DFT results

Q: What does evGW0 from r2SCAN give for ZnMg2S3 (space group No. 36)?
A: The least direct gap by evGW0 is 5.20 eV.

Q: What does evGW0 from r2SCAN give for cubic SrHfO3 (space group Pm-3m)?
A: The least direct gap by evGW0 is 6.65 eV.
Experimentally, SrHfO3 (Pnma) has a band gap of 6.1 eV (film, spectroscopic ellipsometry).

Q: What does evGW0 from r2SCAN give for cadmium tin diphosphide chalcopyrite?
A: The least direct gap by evGW0 is 1.23 eV.
In the lab, it shows a band gap of 1.17 eV (chalcopyrite, direct, lowest interband transition A).